β-lead(II) fluoride was studied in WC, where its theoretical smallest direct gap equals 4.485 eV. Experimentally, it has a band gap of 5.0 eV (cubic).
AgKBr2 (space group P4/mmm) was studied in PBE+D3(BJ), where its theoretical smallest direct gap equals 0.861 eV.
In3P2Sb (space group I-4m2) (at 4.5 GPa) was studied in PBE0, where its theoretical smallest direct gap equals 1.545 eV.
Ta2O5 (space group Cmmm) was studied in DFT (PBEsol), where its theoretical smallest direct gap equals 2.753 eV. In experiments on Ta2O5 (Amm2), the band gap is 4.0 eV (powder, diffuse reflectance).
HfPtS4 (space group P2/m) (ε_biax = +2.4% in the (100) plane, all other strains zero) was studied in DFT (LDA), where its theoretical smallest direct gap equals 0.878 eV.
LiBaGaP2 (space group I-4m2) was studied in DFT (PBEsol), where its theoretical smallest direct gap equals 0.437 eV.
Within DFT (LDA), GaAlPAs (space group Pmm2) is found to have a theoretical smallest direct gap of 1.382 eV.
KLiTaNbO6 (space group C2) (at the lattice parameters of LiAgTaNbO6) was studied in HSE06@PBE, where its theoretical smallest direct gap equals 5.921 eV.
Within DFT (PBE), Cd3BeS2Se2 (space group Cmm2) is found to have a theoretical smallest direct gap of 1.397 eV.
SrCaC2O6 (space group Pmc21) (+2.25% biaxial strain in the (001) plane) was studied in HSE06@PBE, where its theoretical smallest direct gap equals 6.899 eV.
Within SCAN, KAg2PS4 (space group I-42m) (at the lattice parameters of KAg2SbS4) is found to have a theoretical smallest direct gap of 2.222 eV.
tungsten dioxydibromide (space group Pmma) was studied in PBE0@PBE, where its theoretical smallest direct gap equals 2.612 eV.
CdZnO2 (space group P3m1) (+1.5% biaxial strain in the (0001) plane) was studied in hybrid DFT (HSE06), where its theoretical smallest direct gap equals 1.476 eV.
A 2D sheet of BiSbSe3 was studied in DFT (r2SCAN), where its theoretical smallest direct gap equals 1.278 eV.
Within hybrid DFT (HSE06), zinc silicon nitride (space group P3m1) (under an applied pressure of 3 GPa) is found to have a theoretical smallest direct gap of 1.936 eV.
perovskite potassium magnesium fluoride (biaxially strained by +2% in the (001) plane) was studied in WC, where its theoretical smallest direct gap equals 7.297 eV.
Ge2Y2Te5 (space group P-3m1) was studied in GW (G₀W₀@PBE), where its theoretical smallest direct gap equals 1.302 eV.
Cd5SnS2Se4 (space group P3m1) (at the lattice parameters of Cd5ZnS2Se4) was studied in r2SCAN+D3(BJ), where its theoretical smallest direct gap equals 1.398 eV.
Within PBE0, MgGeTe3 (space group Pm) (biaxially strained by +2.4% in the (001) plane) is found to have a theoretical smallest direct gap of 1.579 eV.
Within GLLB-SC, Sc2Ge2Te5 (space group P-3m1) (biaxially strained by -1.2% in the (0001) plane) is found to have a theoretical smallest direct gap of 1.152 eV.
Within AM05, fluorite CdF2 (space group Fm-3m) (+2.4% biaxial strain in the (111) plane, other dimensions held) is found to have a theoretical smallest direct gap of 3.236 eV. Experiment gives unstrained CdF2 (Fm-3m) a smallest direct gap of 8.4 eV.
Within DFT (PBE), SrSnBr2I2 (space group R3m) is found to have a theoretical smallest direct gap of 2.236 eV.
Within DFT (PBE), ilmenite-type calcium stannate is found to have a theoretical smallest direct gap of 3.220 eV.
Within GW (G₀W₀@PBE), GeSi2 (space group P-3m1) (uniaxial strain ∥ [1-100]: +1.2%) is found to have a theoretical smallest direct gap of 1.614 eV.